First-principles data

Within BLYP, Mg₂CdZnO₄ (P4mm) (-4.5% biaxial strain in the (001) plane, other dimensions held) is found to have an energy relative to the unstrained cell of 52.24 meV/atom and a mean in-plane stress, positive in tension of -17.61 GPa.
Within r²SCAN, Zn₄SSe₃ (P3m1) is found to have a lowest optical phonon at the zone centre (negative if imaginary) of 44.88 cm⁻¹, a mean electronic relative permittivity of 6.067 and a long-wavelength refractive index (mean over directions) of 2.463.
MgZnHfTiN₄ (P2/m) (+1.2% biaxial strain in the (001) plane) was studied in r²SCAN, where its lowest optical phonon at the zone centre (negative if imaginary) equals -224.1 cm⁻¹.
Within SevenNet-l3i5 (machine-learned potential), CoMo₃ (Immm) (+0.5% uniaxial strain along [001]) is found to have an energy relative to the unstrained cell of 0.137 meV/atom and a uniaxial stress, positive in tension of 0.586 GPa.
Within HSEsol, La₂Cu (I4/mcm) is found to have a bulk modulus of 39 GPa.
CsRb₂BiF₆ (R3) (+0.5% biaxial strain in the (0001) plane) was studied in HSE, where its computed smallest direct gap equals 6.227 eV, its energy relative to the unstrained cell equals 0.160 meV/atom and its mean in-plane stress, positive in tension equals 0.217 GPa.
Within HSE, MoCr7 (I4/mmm) (-2% biaxial strain in the (001) plane) is found to have a volume of 11.4 Å³/atom.
Within rVV10, Sc₃Br₂ClI₆ (Cm) is found to have a volume of 40.9 Å³/atom.
Within SevenNet-l3i5 (machine-learned potential), CaCu₂SiS₄ (I4̄2m) is found to have a lowest optical phonon at the zone centre (negative if imaginary) of 49.82 cm⁻¹.
Within GGA-PBEsol, GaAlSb₂ (R3m) (+2.4% biaxial strain in the (0001) plane) is found to have an energy relative to the unstrained cell of 10.50 meV/atom and a mean in-plane stress, positive in tension of 2.510 GPa.
LiLa2TaO6 (P21/c) was studied in GGA-PBEsol, where its formation energy equals -3.19 eV/atom.
In experiments on BaS3 (P-421m), the band gap is 2.51 eV (nanostructure, diffuse reflectance). Within r²SCAN, BaS3 (Aea2) (-1.2% uniaxial strain along [010]) is found to have a computed band gap of 1.40 eV.
MgLa₂SnO₆ (R3̄) (+0.8% uniaxial strain along [0001]) was studied in r²SCAN, where its energy relative to the unstrained cell equals 0.549 meV/atom and its uniaxial stress, positive in tension equals 1.699 GPa.
SiSn (I2₁3) was studied in r²SCAN, where its volume equals 24.6 Å³/atom.
Within HSE, AcLuS3 (Cmcm) (on the lattice of AcLuSe3) (remark: without LO-TO splitting) is found to have a highest zone-center phonon frequency of 286 cm-1.
Al₂CF₂ (P3̄m1) was studied in r²SCAN, where its mean electron effective mass equals 0.49 m_e.
Within r²SCAN, CsAgPo (P4/nmm) is found to have a computed band gap of 0.80 eV.
In experiments on Si3N4 (P63/m), the formation enthalpy is -828 kJ/mol (powder, 298.15 K, fluorine combustion calorimetry). β-trisilicon tetranitride was studied in BEEF-vdW, where its formation energy equals -1.07 eV/atom.
Within GGA-PBEsol, TiCuZnIn (F-43m) is found to have a phonon-limited resistivity at 300 K of 27.1 μΩ cm.
In₂AlAs₃ (P3m1) was studied in GGA-PBEsol, where its lowest optical phonon at the zone centre (negative if imaginary) equals 38.59 cm⁻¹, its mean lattice thermal conductivity at 300 K equals 16.32 W/(m K), its lattice thermal conductivity across the c axis at 300 K equals 17.82 W/(m K), its lattice thermal conductivity along the c axis at 300 K equals 13.31 W/(m K) and its mean lattice thermal conductivity at 300 K with a single isotope of each element equals 16.33 W/(m K).
BeCd₂SeTe₂ (P3m1) was studied in PET-OMAD-S (machine-learned potential), where its volume equals 28.2 Å³/atom.
TiMo₂GaC₂ (P6₃/mmc) (on the lattice of TiMo2AlC2) was studied in r²SCAN, where its phonon-limited resistivity at 300 K equals 54.9 μΩ cm.
Within vdW-DF3-opt1, Cu2AlBSe4 (I-4) (+3% uniaxial strain along [001]) is found to have an energy relative to the unstrained cell of 3.505 meV/atom and a uniaxial stress, positive in tension of 2.144 GPa.
Within HSE06+D3(BJ), In2Te5 (C2/m) is found to have a lowest optical phonon at the zone centre (negative if imaginary) of 24.17 cm⁻¹.
Within PET-OMat-S (machine-learned potential), MgPt₄PdSb (P4/mmm) is found to have a volume of 17.3 Å³/atom.
Within r²SCAN, Mg₃Zn₃S₂Se₄ (Cm) (-1% uniaxial strain along [010]) is found to have a volume of 23.2 Å³/atom.
VGaRu₂ (P4/mmm) was studied in GGA-PBEsol, where its elastic constant C13 equals 188.3 GPa, its elastic constant C33 equals 401.4 GPa, its elastic constant C44 equals 118.7 GPa, its Poisson's ratio (Hill average) equals 0.317, its longitudinal speed of sound in a polycrystal equals 6.296 km/s and its transverse speed of sound in a polycrystal equals 3.258 km/s.
TaAu (Pmmn) was studied in GGA-PBEsol, where its volume equals 17.2 Å³/atom.
CdCoCu4O6 (Pmm2) was studied in HSE (remark: not the ground state; doubtful), where its net magnetic moment equals 0.08 μB/atom.
CuAl₅ (P3̄m1) (on the lattice of AgAl5) was studied in GGA-PBEsol, where its resistivity times mean free path, ρλ (along c) equals 7.973 10⁻¹⁶ Ω m².
SrIrGe₃ (I4mm) was studied in PET-OMat-S (machine-learned potential), where its lowest optical phonon at the zone centre (negative if imaginary) equals 88.59 cm⁻¹.
Within WC, MgCd₂ZnTe₄ (Pmm2) is found to have a hole mass (harmonic mean over directions) of 0.242 m_e and an energy of mixing from Cd3ZnTe4 and Mg3ZnTe4 in the Pmm2 structure of -1.136 meV/atom.